Calculated properties

* ordered Hf0.5Ti0.5O2 [No. 13], uniaxial strain ε = +0.5% along [001]: PBE lattice constant a 4.761 Å, lattice constant b 5.614 Å, lattice constant c 5.106 Å, density 7.071 g/cm³, mean distance to the nearest neighbour 1.946 Å, shortest distance from Ti to its first shell of neighbours 1.901 Å [experiment: unstrained Hf0.5Ti0.5O2 (Pbcn): density = 7.21 g/cm³]
* MoSSe [P-3m1], at 2 GPa: rev-vdW-DF2 lattice constant a 3.233 Å, lattice constant c 12.04 Å, density 6.310 g/cm³, mean distance to the nearest neighbour 2.485 Å, mean distance from the Mo site to its 6 nearest neighbours 2.485 Å
* ordered Co2Si0.75Ge0.25 [No. 6], ferromagnetic configuration: PBEsol lattice constant a 4.847 Å, lattice constant b 3.693 Å, lattice constant c 7.015 Å, density 8.311 g/cm³, mean distance to the nearest neighbour 2.294 Å, β of the conventional cell 90.13 °
* ordered Ge0.25Si0.75 [No. 115]: PBEsol lattice constant a 3.879 Å, lattice constant c 5.479 Å, density 3.160 g/cm³, mean distance to the nearest neighbour 2.366 Å, shortest distance from Si to its first shell of neighbours 2.358 Å, longest distance from Si to its first shell of neighbours 2.391 Å
* Al2NP [No. 156]: LDA lattice constant a 3.435 Å, lattice constant c 5.733 Å, density 2.804 g/cm³, mean distance to the nearest neighbour 2.013 Å, shortest distance from P to its first shell of neighbours 2.233 Å, longest distance from P to its first shell of neighbours 2.343 Å
* Mo3CrN4 [No. 12], at p = 10 GPa: PBEsol lattice constant a 4.810 Å, lattice constant b 2.773 Å, lattice constant c 10.93 Å, density 9.017 g/cm³, mean distance to the nearest neighbour 2.090 Å, shortest distance from Mo to its first shell of neighbours 2.135 Å
* NaAgB2 [No. 187], at p = 6 GPa: PBE lattice constant a 4.297 Å, lattice constant c 3.152 Å, density 5.024 g/cm³, mean distance to the nearest neighbour 2.028 Å, mean distance from the Na site to its 3 nearest neighbours 2.481 Å
* Sr2TiCrO6 [No. 123], ε_biax = -1.5% in the (001) plane: PBE lattice constant a 3.832 Å, lattice constant c 7.895 Å, density 5.315 g/cm³, mean distance to the nearest neighbour 2.081 Å, shortest distance from Cr to its first shell of neighbours 1.916 Å, longest distance from Cr to its first shell of neighbours 1.946 Å
* Sr4MnO6 [No. 167]: PBE+U lattice constant a 9.744 Å, lattice constant c 11.98 Å
* ordered PbS0.6Te0.4 [No. 166], ε_biax = +0.8% in the (0001) plane: PBEsol lattice constant a 4.359 Å, lattice constant c 52.43 Å, density 8.011 g/cm³, mean distance to the nearest neighbour 3.022 Å, shortest distance from Te to its first shell of neighbours 3.195 Å, longest distance from Te to its first shell of neighbours 3.198 Å
* antifluorite magnesium germanide, at p = 3 GPa: r²SCAN lattice constant a 6.253 Å, density 3.295 g/cm³, mean distance to the nearest neighbour 2.707 Å, shortest distance from Mg to its first shell of neighbours 2.707 Å, longest distance from Mg to its first shell of neighbours 2.707 Å, change in volume -4.754 % [experiment: Mg2Ge (Fm-3m) at ambient pressure: density = 3.09 g/cm³ (298 K); Mg2Ge (antifluorite, Fm-3m) at ambient pressure: a = 6.38 Å (298 K)]
* ordered TaAs0.5P0.5 [No. 44], uniaxial strain ε = +1.5% along [100]: PBE lattice constant a 3.431 Å, lattice constant b 3.401 Å, lattice constant c 11.56 Å, density 11.52 g/cm³, mean distance to the nearest neighbour 2.570 Å, shortest distance from As to its first shell of neighbours 2.620 Å
* CoNiAl2 [No. 123], at p = 6 GPa: PBEsol lattice constant a 2.795 Å, lattice constant c 5.713 Å, density 6.386 g/cm³, mean distance to the nearest neighbour 2.432 Å
* Ca3Hg2 [No. 127], ε_biax = +0.75% in the (110) plane: PBE lattice constant a 8.547 Å, lattice constant c 4.263 Å, density 5.561 g/cm³, mean distance to the nearest neighbour 3.257 Å, shortest distance from Hg to its first shell of neighbours 3.233 Å, longest distance from Hg to its first shell of neighbours 3.410 Å [experiment: unstrained Ca3Hg2 (U3Si2 type, P4/mbm): a = 8.476, c = 4.197 Å]
* W2Nb2Se7Te [Pm], -1.5% biaxial strain in the (001) plane: r²SCAN+D3(BJ) lattice constant a 5.815 Å, lattice constant b 3.357 Å, lattice constant c 13.12 Å, density 8.001 g/cm³, mean distance to the nearest neighbour 2.551 Å, shortest distance from W to its first shell of neighbours 2.517 Å
* Cu3GeO4 [Cm], at 3 GPa: rev-vdW-DF2 lattice constant a 5.082 Å, lattice constant b 3.939 Å, lattice constant c 8.789 Å, density 6.391 g/cm³, mean distance to the nearest neighbour 1.937 Å, shortest distance from Ge to its first shell of neighbours 1.943 Å
* SnZnTe2 [No. 187]: PBE+D3(BJ) lattice constant a 4.268 Å, lattice constant c 17.49 Å, density 5.288 g/cm³, mean distance to the nearest neighbour 2.763 Å
* V4Ni3AgO12 [C2/m]: PBE+U lattice constant a 10.38 Å, lattice constant b 7.441 Å, lattice constant c 7.374 Å, β of the conventional cell 134.3 °
* LiAg3 [P63/mmc]: PBEsol lattice constant a 5.633 Å, lattice constant c 4.673 Å, density 8.550 g/cm³, mean distance to the nearest neighbour 2.803 Å, shortest distance from Li to its first shell of neighbours 2.816 Å, longest distance from Li to its first shell of neighbours 2.841 Å
* SrZrO3 [Cmcm], -1.5% biaxial strain in the (001) plane: PBEsol lattice constant a 8.018 Å, lattice constant b 8.115 Å, lattice constant c 8.308 Å, density 5.575 g/cm³, mean distance to the nearest neighbour 2.171 Å, shortest distance from Sr to its first shell of neighbours 2.464 Å [experiment: unstrained SrZrO3 (Pnma): density = 5.45 g/cm³]
* Pt2Cu3Al5 [No. 123]: PBE lattice constant a 3.143 Å, lattice constant c 14.19 Å, density 8.478 g/cm³, mean distance to the nearest neighbour 2.622 Å
* PtV2P2Br2 [No. 12], uniaxial strain ε = +1% along [100]: PBE lattice constant a 12.82 Å, lattice constant b 3.459 Å, lattice constant c 6.229 Å, density 6.447 g/cm³, mean distance to the nearest neighbour 2.415 Å, shortest distance from V to its first shell of neighbours 2.308 Å
* rhombohedral perovskite lanthanum aluminate, uniaxial strain ε = +3% along [0001]: PBEsol lattice constant a 5.323 Å, lattice constant c 13.44 Å, density 6.463 g/cm³, mean distance to the nearest neighbour 2.023 Å, shortest distance from La to its first shell of neighbours 2.476 Å, longest distance from La to its first shell of neighbours 2.847 Å [experiment: unstrained LaAlO3 (perovskite, R-3c): a = 3.78 Å; unstrained LaAlO3 (rhombohedral perovskite, R-3c): density = 6.51 g/cm³]
* LaAgO2 [P-6m2], -1.5% biaxial strain in the (0001) plane: PBE lattice constant a 4.140 Å, lattice constant c 4.861 Å, density 6.417 g/cm³, mean distance to the nearest neighbour 2.390 Å, shortest distance from Ag to its first shell of neighbours 2.390 Å, longest distance from Ag to its first shell of neighbours 2.430 Å
* ordered Ba0.5Ca0.5Ga2O4 [No. 44], ε_biax = +1% in the (001) plane: PBEsol lattice constant a 8.276 Å, lattice constant b 9.250 Å, lattice constant c 5.121 Å, density 4.951 g/cm³, mean distance to the nearest neighbour 1.950 Å, shortest distance from Ga to its first shell of neighbours 1.849 Å [experiment: Ba0.5Ca0.5Ga2O4 (Imm2): a = 8.254, b = 9.208, c = 5.161 Å (293 K, diffraction, on the paper's own axes)]
* HfTi2Ta3N6 [No. 25]: PBE lattice constant a 3.104 Å, lattice constant b 4.378 Å, lattice constant c 9.349 Å, density 11.78 g/cm³, mean distance to the nearest neighbour 2.174 Å, shortest distance from Ti to its first shell of neighbours 2.137 Å
* GaAl3PSbAs2 [Amm2]: PBE lattice constant a 4.099 Å, lattice constant b 8.211 Å, lattice constant c 11.58 Å, density 3.864 g/cm³, mean distance to the nearest neighbour 2.465 Å, shortest distance from Al to its first shell of neighbours 2.422 Å
* WC-type tungsten mononitride, ε_biax = +0.8% in the (0001) plane: PBEsol lattice constant a 2.866 Å, lattice constant c 2.867 Å, density 16.11 g/cm³, mean distance to the nearest neighbour 2.189 Å, shortest distance from W to its first shell of neighbours 2.189 Å, longest distance from W to its first shell of neighbours 2.189 Å [experiment: unstrained WN (hexagonal, P-6m2): density = 15940 kg/m³; unstrained WN (simple hexagonal, P-6m2): a = 2.893, c = 2.826 Å (298 K)]
* MnPtNi6 [No. 225]: PBEsol lattice constant a 7.125 Å, density 11.06 g/cm³, mean distance to the nearest neighbour 2.519 Å, shortest distance from Ni to its first shell of neighbours 2.519 Å, longest distance from Ni to its first shell of neighbours 2.519 Å
* Ba4BiSb [No. 107], ε_biax = -3% in the (001) plane: r²SCAN lattice constant a 5.121 Å, lattice constant c 19.42 Å, density 5.741 g/cm³, mean distance to the nearest neighbour 3.609 Å, shortest distance from Sb to its first shell of neighbours 3.594 Å, longest distance from Sb to its first shell of neighbours 3.727 Å
* ordered W0.25Mo0.75Te2 [No. 6]: PBE+D3(BJ) lattice constant a 6.312 Å, lattice constant b 3.475 Å, lattice constant c 13.37 Å, density 8.473 g/cm³, mean distance to the nearest neighbour 2.734 Å, β of the conventional cell 94.04 °
* WMn [Cmmm]: PBEsol lattice constant a 3.099 Å, lattice constant b 4.281 Å, lattice constant c 4.053 Å, density 14.75 g/cm³, mean distance to the nearest neighbour 2.551 Å